Computed values

When Hf$_2$CP [P6$_3$/mmc, no. 194] is calculated with r2SCAN, the incompressibility is 192 GPa.
We ran r²SCAN+U on Mo$_2$O$_3$ [R$\bar{3}$c, no. 167] and found that its incompressibility is 196 GPa.
When ZrFe3Ge2 [P21/m] is calculated with r2SCAN, the incompressibility is 133 GPa.
We ran r2SCAN on Nd2NiO4 [P42/ncm] and found that its incompressibility is 148 GPa.
We ran r²SCAN+rVV10 on Y$_2$PdSb$_2$ [P6$_3$mc, no. 186] and found that its incompressibility is 82 GPa.
We ran r²SCAN+rVV10 on Bi$_4$CdSe$_7$ [P2$_1$/m, no. 11] and found that its incompressibility is 40 GPa.
We ran r2SCAN on TbFeAl [Amm2, no. 38] and found that its incompressibility is 81 GPa.
We ran r²SCAN+rVV10 on KGdS$_2$ [R$\bar{3}$m, no. 166] and found that its incompressibility is 48 GPa.
When BaAg2Zn3 [Cmcm] is calculated with r2SCAN, the incompressibility is 57 GPa.
In the lab, Cu2V2O7 (C2/c) shows a bulk modulus of 53.9 GPa (single crystal, single-crystal X-ray diffraction in helium). We ran r2SCAN on beta-Cu$_2$V$_2$O$_7$ [C2/c, no. 15] and found that its incompressibility is 80 GPa.
When NaGaW$_2$O$_8$ [C2/c, no. 15] is calculated with r²SCAN+U, the incompressibility is 129 GPa.
We ran r2SCAN on CrB-type ZrPd and found that its incompressibility is 147 GPa.
When Cu$_{11}$O$_2$(AsO$_4$)$_6$ [P$\bar{1}$, no. 2] is calculated with r²SCAN+U, the incompressibility is 87 GPa.
We ran r²SCAN+rVV10 on Al$_2$(CN$_2$)$_3$ [R$\bar{3}$c, no. 167] and found that its incompressibility is 114 GPa.
When La3SbN2 [Pmmn] is calculated with r2SCAN, the incompressibility is 69 GPa.
We ran r²SCAN+rVV10 on Ge2S3 [C2/m] and found that its incompressibility is 12 GPa.
When defect chalcopyrite CdGa$_2$Te$_4$ is calculated with r²SCAN+rVV10, the incompressibility is 33 GPa.
When TaNbCo [Fmmm] is calculated with PBEsol, the incompressibility is 229 GPa.
When Ti3VMo [R3m] is calculated with r2SCAN, the incompressibility is 130 GPa.
We ran r2SCAN on Mg2In3CrS8 [R-3m] and found that its incompressibility is 75 GPa.
When AuGeTe [Pmn21] is calculated with r2SCAN, the incompressibility is 27 GPa.
We ran r²SCAN+rVV10 on ordered Mg$_{0.25}$Zn$_{0.75}$Se [P$\bar{4}$3m, no. 215] and found that its incompressibility is 63 GPa.
When Ba$_2$Ag$_3$In [Cm, no. 8] is calculated with r2SCAN, the incompressibility is 34 GPa.
We ran r2SCAN on antifluorite K2O [Fm-3m] and found that its incompressibility is 33 GPa.